MACE-MPA-0 (machine-learned potential) gives tetragonal LaNiSi (I4₁md, no. 109) a heat of formation of -0.7 eV/atom.
DFT-PBEsol gives tetragonal MoW₇ (P4̄m2, no. 115) a heat of formation of 0.1 eV/atom.
DFT-PBE predicts that CuCo6 (Cmcm) (remark: doubtful: it includes the strain energy of another functional's geometry) has a heat of formation of 0.3 eV/atom.
MACE-MPA-0 (machine-learned potential) gives BaPbHf2O6 (Pmm2) a heat of formation of -3.1 eV/atom.
rVV10 predicts that trigonal HfS₂Se₂Sn (P3m1, no. 156) has a heat of formation of -0.9 eV/atom.
PBE+U predicts that SrMn2F10 (Pc) has a heat of formation of -2.9 eV/atom.
DFT (r2SCAN) predicts that trigonal aluminum antimonate (P3₁21, no. 152) has a heat of formation of -2.1 eV/atom.
In the lab, BaSi2 (Pnma) shows a formation enthalpy of -140 kJ/mol, or -0.484 eV/atom (powder, Knudsen effusion vapour pressures). DFT (LDA) gives orthorhombic barium disilicide (Pnma, no. 62) (remark: doubtful: it includes the strain energy of another functional's geometry) a heat of formation of -0.4 eV/atom.
DFT (r2SCAN) gives Ga2AlPAs2 (P3m1) a heat of formation of -0.5 eV/atom.
PW91 predicts that trigonal AgNi₂Rh (P3m1, no. 156) has a heat of formation of 0.2 eV/atom.
PET-OMat-S (machine-learned potential) predicts that trigonal Al₃B₃N₄P₂ (P3m1, no. 156) (remark: doubtful: it includes the strain energy of another functional's geometry) has a heat of formation of -0.2 eV/atom.
revTPSS predicts that rhombohedral AsGeMgP (R3m, no. 160) (remark: doubtful: it includes the strain energy of another functional's geometry) has a heat of formation of -0.1 eV/atom.
DFT (LDA) gives orthorhombic AlCoCuW (Pmm2, no. 25) a heat of formation of 0.0 eV/atom.
PBE+D3(BJ) predicts that trigonal MoReS₃Se (P3m1, no. 156) has a heat of formation of -0.6 eV/atom.
DFT-PBE gives tetragonal Al₅Ga₂InN₈ (P4̄2m, no. 111) a heat of formation of -0.9 eV/atom.
DFT (r2SCAN) predicts that AlCNb₂ MAX phase (P6₃/mmc, no. 194) has a heat of formation of -0.6 eV/atom.
DFT (LDA) gives monoclinic O₈Si₃Sn (C2/m, no. 12) (remark: doubtful: it includes the strain energy of another functional's geometry) a heat of formation of -2.8 eV/atom.
PET-OMAD-S (machine-learned potential) predicts that trigonal MoN₂Ta (P3̄m1, no. 164) has a heat of formation of -0.9 eV/atom.
PBE+SOC predicts that tetragonal GeTa (I4̄m2, no. 119) has a heat of formation of 0.3 eV/atom.
DFT-PBE predicts that rhombohedral AgBS₂ (R3m, no. 160) has a heat of formation of 0.0 eV/atom.
PBE+D3(BJ) predicts that 1T-TiSe2 (P-3m1) has a heat of formation of -1.1 eV/atom.
Experimentally, BP (F-43m) has a formation enthalpy of -115 kJ/mol (give or take 0.024, from β-rhombohedral boron and white phosphorus, at 298 K, by fluorine combustion calorimetry). DFT-PBE gives zinc-blende boron phosphide (F4̄3m, no. 216) a heat of formation of -0.4 eV/atom.
LAK predicts that cubic Ca₂O₆SnZr (Fm3̄m, no. 225) has a heat of formation of -3.0 eV/atom.
DFT-PBEsol gives YGa2Al3N6 (Cm) a heat of formation of -1.1 eV/atom.